Computed values

We ran Buckingham (force field) on anatase titanium(IV) oxide [I41/amd] (under 3 GPa pressure) (remark: without LO-TO splitting) and found that its highest-frequency Γ mode without LO–TO splitting is 848 cm^-1. When TiO2 (anatase, I41/amd) at ambient pressure is measured, the highest zone-centre phonon is 639 cm⁻¹ (powder, Raman).

When α-GeTe [R3m] (+2.4% biaxial strain in the (0001) plane, other dimensions held) is calculated with PET-OMAD-S (machine-learned potential), the E_strained − E_unstrained is 9.893 meV per atom and the average in-plane stress (tensile positive) is 2.358 GPa.